CeAu2In4 (Pnma): calculated and measured properties

### Volume
| source | value | notes |
|---|---|---|
| r2SCAN | 23.21 Å³/atom | calculated |
| measured | 22.78 Å³/atom | 293 K, diffraction |